DFT results

* GaAl2N3 (space group I4/mmm), -2.4% biaxial strain in the (001) plane, other dimensions held: rSCAN calculated smallest direct gap 4.594 eV [measured: GaAl2N3 (alloy, P63mc): band gap 4.87 eV (film, optical transmittance and reflectance)]
* NbOClBr2 (space group #5), -0.8% [100] uniaxial strain: HSE06+D3(BJ) calculated smallest direct gap 3.208 eV, E(ε) − E(0) 0.124 meV/atom, tension-positive uniaxial stress -0.217 GPa